Calculated properties

- PbSiC$_{2}$ [P3m1], P3m1 configuration, 38% heteroatomic pairs: r2SCAN+D3(BJ) (remark: doubtful: it includes the strain energy of another functional's geometry) formation energy from the elements 0.76 eV atom⁻¹
- Si$_{2}$GeP$_{4}$ [P2$_{1}$/m]: DFT (PBEsol) (remark: doubtful: it includes the strain energy of another functional's geometry) formation energy from the elements 0.14 eV atom⁻¹
- GeRuSi [F-43m]: DFT (PBE) (remark: doubtful: it includes the strain energy of another functional's geometry) formation energy from the elements -0.08 eV atom⁻¹
- Li2AuZnCd4 [R3m]: DFT (PBE) formation energy from the elements -0.20 eV atom⁻¹
- TaNbCN [C2]: DFT (PBE) formation energy from the elements -0.73 eV atom⁻¹
- TmSc [P$\bar{6}$m2]: DFT (PBE) formation energy from the elements 0.05 eV atom⁻¹
- ordered Ta$_{1.5}$Nb$_{0.5}$O$_{5}$ [Cm]: SCAN (remark: doubtful: it includes the strain energy of another functional's geometry) formation energy from the elements -2.99 eV atom⁻¹
- alpha-WO$_{3}$ [P4/nmm]: rSCAN (remark: doubtful: it includes the strain energy of another functional's geometry) formation energy from the elements -2.32 eV atom⁻¹; vs experiment: WO3 (P21/c): formation enthalpy = -195.7 kcal/mol (298 K)
- filled skutterudite LaFe$_{4}$P$_{12}$: MACE-MPA-0 (machine-learned potential) formation energy from the elements -0.62 eV atom⁻¹
- Ni$_{3}$In$_{2}$S$_{2}$ [R$\bar{3}$m]: DFT (PBE) formation energy from the elements -0.41 eV atom⁻¹
- CdZnSnO$_{4}$ [Imma]: PBE+D3(BJ) (remark: doubtful: it includes the strain energy of another functional's geometry) formation energy from the elements -1.42 eV atom⁻¹
- Al$_{3}$Sb$_{2}$As [P3m1]: DFT (LDA) formation energy from the elements -0.26 eV atom⁻¹
- Sr$_{2}$ZrSnO$_{6}$ [I4/m]: DFT (r2SCAN) (remark: doubtful: it includes the strain energy of another functional's geometry) formation energy from the elements -3.09 eV atom⁻¹
- Ti$_{2}$MoW$_{3}$Al$_{10}$ [P4mm]: PET-MAD-S 1.6 (machine-learned potential) formation energy from the elements -0.21 eV atom⁻¹
- Sb$_{3}$Se$_{2}$ [P$\bar{4}$2$_{1}$m]: AM05 (remark: doubtful: it includes the strain energy of another functional's geometry) formation energy from the elements 0.05 eV atom⁻¹
- SbBP$_{2}$ [P3m1]: PET-MAD-S 1.6 (machine-learned potential) formation energy from the elements 0.22 eV atom⁻¹
- NaAg$_{2}$ [Fd$\bar{3}$m]: DFT (LDA) (remark: doubtful: it includes the strain energy of another functional's geometry) formation energy from the elements -0.02 eV atom⁻¹
- RbCoTiF7 [Cmcm]: PBE+U formation energy from the elements -3.19 eV atom⁻¹
- LaScInBiO6 [Pm]: optB86b-vdW (remark: doubtful: it includes the strain energy of another functional's geometry) formation energy from the elements -2.52 eV atom⁻¹
- Co$_{3}$Au$_{3}$Sn$_{2}$ [R$\bar{3}$m]: DFT (LDA) (remark: doubtful: it includes the strain energy of another functional's geometry) formation energy from the elements 0.13 eV atom⁻¹
- MnCoPt6 [P4/mmm]: PET-OMat-S (machine-learned potential) formation energy from the elements -0.21 eV atom⁻¹
- B2 TiCu, initial symmetry P4/mmm: DFT (PBEsol) (remark: doubtful: it includes the strain energy of another functional's geometry) formation energy from the elements -0.03 eV atom⁻¹; vs experiment: TiCu (P4/nmm): formation enthalpy = -19.2 kJ/mol (powder, high-temperature calorimetry)
- cubic SrTiO3 [Pm-3m]: r2SCAN+rVV10 formation energy from the elements -3.53 eV atom⁻¹; vs experiment: formation enthalpy = -400.9 kcal/mol (298 K)
- Li4V3Cr5O16 [Cm]: PBE+U formation energy from the elements -2.40 eV atom⁻¹
- Ba$_{2}$ZrTiO$_{6}$ [Fm$\bar{3}$m]: revPBE (remark: doubtful: it includes the strain energy of another functional's geometry) formation energy from the elements -3.00 eV atom⁻¹
- Fe$_{2}$CoNiB$_{4}$ [Pm]: DFT (PBEsol) formation energy from the elements -0.44 eV atom⁻¹
- TiSiC$_{2}$ [R3m]: rSCAN (remark: doubtful: it includes the strain energy of another functional's geometry) formation energy from the elements -0.21 eV atom⁻¹
- Co$_{3}$Ni$_{4}$Si$_{4}$ [P3m1]: DFT (LDA) formation energy from the elements -0.53 eV atom⁻¹
- Sc$_{2}$Ge$_{2}$Se$_{5}$ [P$\bar{3}$m1]: revPBE (remark: doubtful: it includes the strain energy of another functional's geometry) formation energy from the elements -0.95 eV atom⁻¹
- Sr2NbSnO6 [P4/mmm]: DFT (PBE) (remark: doubtful: it includes the strain energy of another functional's geometry) formation energy from the elements -2.47 eV atom⁻¹
- Mg$_{2}$Zn$_{5}$O$_{7}$ [R3m]: DFT (PBEsol) formation energy from the elements -1.82 eV atom⁻¹
- MgTaNbO$_{6}$ [P4$_{2}$nm]: DFT (PBEsol) formation energy from the elements -2.89 eV atom⁻¹